Calculated properties

hafnium-doped rocksalt Al$_{0.67}$Sc$_{0.33}$N, dopant site fraction 12.5%, compensating cation-vacancy site fraction 4.17%, zero stress, one Al$_{24}$Sc$_{16}$Hf$_{6}$N$_{48}$ special quasirandom structure (SQS)
functional: r2SCAN+rVV10
remark: not checked against measurements
lattice parameter a: 4.295 angstrom

wurtzite GaN with Sc on 16.7% of the cation sites, (0001) film at +2% biaxial strain, one quasi-random Ga40Sc8N48 cell
functional: PBEsol
remark: not checked against measurements
lattice parameter a: 3.303 angstrom
c-axis lattice parameter: 5.123 angstrom

rock-salt AlN with 6.25% of the cations replaced by Zn and 2.08% of the N atoms removed for charge neutrality, zero stress, one Al$_{45}$Zn$_{3}$N$_{47}$ special quasirandom structure (SQS)
functional: LDA
remark: not checked against measurements
lattice parameter a: 4.030 angstrom

polar orthorhombic (Pca21) Hf$_{0.5}$Zr$_{0.5}$O$_{2}$ with Lu on 3.12% of the cation sites and Ta on 3.12% of the cation sites, zero stress, one Hf$_{15}$Zr$_{15}$LuTaO$_{64}$ special quasirandom structure (SQS)
functional: LDA
remark: not checked against measurements
lattice parameter a: 5.198 angstrom
lattice parameter b: 4.998 angstrom
c-axis lattice parameter: 5.016 angstrom

LuNi$_{2}$Si$_{2}$ (I4/mmm)
functional: r2SCAN
lattice parameter a: 3.883 angstrom
c-axis lattice parameter: 9.454 angstrom

wurtzite-type ZnO, (0001)-oriented film, -1% biaxial strain
functional: r2SCAN+rVV10
remark: not checked against measurements
lattice parameter a: 3.193 angstrom
c-axis lattice parameter: 5.251 angstrom

rocksalt AlN co-doped with 4.17% Hf on the cation sublattice and 4.17% C on the anion sublattice, zero stress, one Al$_{46}$Hf$_{2}$C$_{2}$N$_{46}$ special quasirandom structure (SQS)
functional: r2SCAN+rVV10
remark: not checked against measurements
lattice parameter a: 4.075 angstrom

Hf$_{0.5}$Zr$_{0.5}$O$_{2}$ (polar orthorhombic, Pca2_1) with La on 6.25% of cation sites and O-site vacancies of which 1.56% of O sites are compensating and 1.56% uncompensated, zero stress, one Hf$_{15}$Zr$_{15}$La$_{2}$O$_{62}$ special quasirandom structure (SQS)
functional: r2SCAN+rVV10
remark: not checked against measurements
lattice parameter a: 5.276 angstrom
lattice parameter b: 5.058 angstrom
c-axis lattice parameter: 5.101 angstrom

zinc blende AlN co-doped with 8.33% Ca and 4.17% Ta on the cation sites, zero stress, one Al$_{42}$Ca$_{4}$Ta$_{2}$N$_{48}$ special quasirandom structure (SQS)
functional: r2SCAN+rVV10
remark: not checked against measurements
lattice parameter a: 4.456 angstrom

layered hexagonal Al$_{0.75}$Sc$_{0.25}$N co-doped with 2.08 cat% Ca and 2.08 cat% Zr, held flat, zero stress, one Al$_{34}$Sc$_{12}$ZrCaN$_{48}$ special quasirandom structure (SQS)
functional: r2SCAN
remark: not checked against measurements
lattice parameter a: 3.422 angstrom
c-axis lattice parameter: 4.294 angstrom

wurtzite AlN with Y on 8.33% of the cation sites, stress-free, one quasi-random Al44Y4N48 cell
functional: r2SCAN
remark: not checked against measurements
lattice parameter a: 3.170 angstrom
c-axis lattice parameter: 5.028 angstrom

layered hexagonal (held flat) Al0.75Sc0.25N with Zr on 12.5% of the cation sites and compensating vacancies on 4.17% of the cation sites, stress-free, one quasi-random Al28Sc12Zr6N48 cell
functional: r2SCAN
remark: not checked against measurements
lattice parameter a: 3.462 angstrom
c-axis lattice parameter: 4.369 angstrom

layered hexagonal (held flat) GaN with Lu on 16.7% of the cation sites, clamped to the wurtzite phase's (0001) plane at +3% biaxial strain, one quasi-random Ga40Lu8N48 cell
functional: LDA
remark: not checked against measurements
lattice parameter a: 3.335 angstrom
c-axis lattice parameter: 4.723 angstrom

zinc blende Al$_{0.67}$Sc$_{0.33}$N co-doped with 2.08% Mg and 2.08% Hf on the cation sites, zero stress, one Al$_{30}$Sc$_{16}$HfMgN$_{48}$ special quasirandom structure (SQS)
functional: LDA
remark: not checked against measurements
lattice parameter a: 4.513 angstrom

Y-doped layered hexagonal GaN (33.3% of cation sites, layers held flat), epitaxial constraint: wurtzite-phase (0001), biaxial strain +2%, single quasirandom configuration, Ga$_{32}$Y$_{16}$N$_{48}$
functional: PBEsol
remark: not checked against measurements
lattice parameter a: 3.465 angstrom
c-axis lattice parameter: 4.930 angstrom

Gd-doped layered hexagonal AlN (33.3% of cation sites, layers held flat), epitaxial constraint: wurtzite-phase (0001), biaxial strain 0%, single quasirandom configuration, Al$_{32}$Gd$_{16}$N$_{48}$
functional: r2SCAN+rVV10
remark: not checked against measurements
lattice parameter a: 3.350 angstrom
c-axis lattice parameter: 5.095 angstrom

layered hexagonal (held flat) AlN with In on 33.3% of the cation sites, clamped to the wurtzite phase's (0001) plane at -2% biaxial strain, one quasi-random Al32In16N48 cell
functional: r2SCAN+rVV10
remark: not checked against measurements
lattice parameter a: 3.177 angstrom
c-axis lattice parameter: 5.332 angstrom

rock-salt ZnO doped with 8.33 at.% Mg (cation basis), zero stress, one Zn$_{44}$Mg$_{4}$O$_{48}$ special quasirandom structure (SQS)
functional: LDA
remark: not checked against measurements
lattice parameter a: 4.208 angstrom

La-doped wurtzite Al$_{0.67}$Sc$_{0.33}$N with La on 4.17% of cation sites, zero stress, one Al$_{30}$Sc$_{16}$La$_{2}$N$_{48}$ special quasirandom structure (SQS)
functional: LDA
remark: not checked against measurements
lattice parameter a: 3.279 angstrom
c-axis lattice parameter: 4.962 angstrom

TiO$_{2}$:Zr (rutile, 4 Zr_Ti in 8 f.u.), single SQS, zero stress, space group Cm, ideal rutile axes with a ≤ b
functional: r2SCAN+rVV10
remark: not checked against measurements; its symmetry isn't settled
lattice parameter a: 4.726 angstrom
b: 4.726 angstrom
c-axis lattice constant: 3.112 angstrom
V$_{cell}$/Z: 34.76 Å³
largest absolute difference between a cell angle and 90°: 0.6 °

wurtzite Al0.75Sc0.25N with Zn on 4.17% of the cation sites and Si on 4.17% of the cation sites, stress-free, one quasi-random Al32Sc12Si2Zn2N48 cell
functional: LDA
remark: not checked against measurements
lattice parameter a: 3.199 angstrom
c-axis lattice parameter: 4.950 angstrom

SrAg5 (P6/mmm)
functional: r2SCAN
lattice parameter a: 5.7015 angstrom
c-axis lattice parameter: 4.6088 angstrom
lab value: a = 5.675, c = 4.619 Å (CaCu5 type)

layered hexagonal (held flat) AlN with Mg on 25% of the cation sites and Si on 25% of the cation sites, stress-free, one quasi-random Al24Mg12Si12N48 cell
functional: PBEsol
remark: not checked against measurements
lattice parameter a: 3.320 angstrom
c-axis lattice parameter: 4.160 angstrom

Cs (Im$\bar{3}$m)
functional: PBEsol
lattice parameter a: 6.009 angstrom
lab value: a = 6.079 Å (bcc)

Ga2O3 (C2/m), β-gallia-type structure, axes b < c < a, β = 104°
functional: RPBE
lattice parameter a: 12.606 angstrom
b: 3.111 angstrom
c-axis lattice parameter: 5.931 angstrom
∠(a, c): 103.67 °

rutile TiO$_{2}$ with 2 Ti replaced by Al and 1 oxygen vacancy in a supercell of 8 formula units, most stable configuration found, (001)-oriented film, 0% in-plane biaxial strain, Cm symmetry, axes of the ideal rutile cell, a ≤ b
functional: LDA
remark: not checked against measurements
lattice parameter a: 4.504 angstrom
b: 4.504 angstrom
c-axis lattice constant: 2.927 angstrom
V$_{cell}$/Z: 29.68 Å³
largest absolute difference between a cell angle and 90°: 1.7 °

CdTe
functional: HSE06 (as a correction to r2SCAN forces)
lattice parameter a: 6.560 angstrom
lab value: a = 6.477 Å

polar orthorhombic (Pca21) Hf0.5Zr0.5O2, (001) film at -1% biaxial strain, one quasi-random Hf16Zr16O64 cell
functional: r2SCAN+rVV10
remark: not checked against measurements
lattice parameter a: 5.198 angstrom
lattice parameter b: 4.989 angstrom
c-axis lattice parameter: 5.096 angstrom

NiTe (R$\bar{3}$m)
functional: RPBE
remark: without dispersion, so weakly bound layers or chains may lie too far apart
a (hexagonal axes): 3.931 angstrom
c-axis length of the hexagonal unit cell: 21.478 angstrom

Zn/Zr co-substituted wurtzite AlN with cation-site fractions of 12.5% Zn and 12.5% Zr, zero stress, one Al$_{36}$Zn$_{6}$Zr$_{6}$N$_{48}$ special quasirandom structure (SQS)
functional: r2SCAN+rVV10
remark: not checked against measurements
lattice parameter a: 3.198 angstrom
c-axis lattice parameter: 5.020 angstrom

MoSi2-type Ti$_{2}$Pd
functional: r2SCAN
lattice parameter a: 3.101 angstrom
c-axis lattice parameter: 9.939 angstrom
lab value: a = 3.09, c = 10.084 Å (C11b)

Gd-doped layered hexagonal Ga$_{0.75}$Sc$_{0.25}$N (12.5% of cation sites, layers held flat), zero stress, one Ga$_{30}$Sc$_{12}$Gd$_{6}$N$_{48}$ special quasirandom structure (SQS)
functional: LDA
remark: not checked against measurements
lattice parameter a: 3.478 angstrom
c-axis lattice parameter: 4.591 angstrom